Calculations on Pb2ScSbO6 in Amm2 with HSEsol yield a calculated Eg of 2.28 eV.

With PBE0, we obtain for t-ZrO2 a calculated Eg of 6.44 eV. Experimentally, it has a band gap of 5.8 eV (tetragonal).

Calculations on Mg2Ni in P6222 (at 20 GPa) with DFT (PBEsol) yield a calculated Eg of 0.00 eV.

With DFT (PBEsol), we obtain for ZnInGe in F-43m (on the lattice of LiInGe) a calculated Eg of 0.00 eV.

With GW (G0W0@PBEsol), we obtain for Ga4TeSeS2 in P3m1 a calculated Eg of 1.16 eV.

With hybrid DFT (HSE06), we obtain for marcasite-type FeSe2 in Pnnm (+2.4% uniaxial strain along [010]) (remark: doubtful: the k-points may have missed a band edge, or a crossing of bands) a calculated Eg of 1.60 eV. Experiment gives unstrained FeSe2 (orthorhombic, Pnnm) a band gap of 1.0 eV.

With HSE06@PBE, we obtain for Se in P3121 a calculated Eg of 0.96 eV. In the lab, it shows a band gap of 1.79 eV.

Calculations on IrCo3 in Cmmm (-3% biaxial strain in the (001) plane) with DFT (PBEsol) yield a calculated Eg of 0.00 eV.

With PBE0, we obtain for Ba3CdP2O in P4/mmm (on the lattice of Ba3ZnP2O) a calculated Eg of 1.94 eV.

With DFT (PBEsol), we obtain for La2FeAlO6 in R-3 (-4.5% uniaxial strain along [0001]) a calculated Eg of 0.00 eV.

Calculations on SrTiN2 in P4/nmm (at 15 GPa) with hybrid DFT (HSE06) yield a calculated Eg of 1.71 eV. In the lab, SrTiN2 (P4/nmm) at ambient pressure shows a band gap of 1.63 eV (polycrystal, optical absorption edge).

Calculations on SiC7 in P-43m (-1% biaxial strain in the (001) plane) with HSE06@PBE yield a calculated Eg of 3.61 eV.

With SCAN, we obtain for Ag3Pd3Sn2 in Pmm2 a calculated Eg of 0.00 eV.

Calculations on CsO3Cl in R3m (+1.5% biaxial strain in the (11-20) plane) with PBE+D3(BJ) yield a calculated Eg of 4.99 eV.

Calculations on SrHfNi2Ga2 in Imm2 (at 0.5 GPa) with AM05 yield a calculated Eg of 0.00 eV.

With DFT (LDA), we obtain for rock-salt LiCl in Fm-3m a calculated Eg of 6.48 eV. In experiments on it, the band gap is 9.4 eV (NaCl structure).

Calculations on Al2NP in P-6m2 with rVV10 yield a calculated Eg of 0.34 eV.

Calculations on Cu2InAlO4 in C2/m (+0.5% uniaxial strain along [100]) with DFT (LDA) yield a calculated Eg of 0.97 eV.

Calculations on cubic perovskite PbZrO3 with DFT (PBE) yield a calculated Eg of 2.31 eV.

Calculations on stannite-type Ag2ZnSnS4 (+0.8% biaxial strain in the (100) plane) with HSE06@PBE yield a calculated Eg of 1.20 eV.

Calculations on Ag2In2Bi in P3m1 with LDA (VWN) yield a calculated Eg of 0.00 eV.

Calculations on LaB6 in Pm-3m with TPSS yield a calculated Eg of 0.00 eV.

With DFT (PBEsol), we obtain for ScBa2Cu3O7 in Pmmm (at 8 GPa) a calculated Eg of 0.00 eV.

With hybrid DFT (HSE06), we obtain for 1T-SnSe2 in P-3m1 (at 3 GPa) a calculated Eg of 0.94 eV. As measured, SnSe2 (P-3m1) at ambient pressure has a band gap of 1.2 eV (300 K, optical absorption).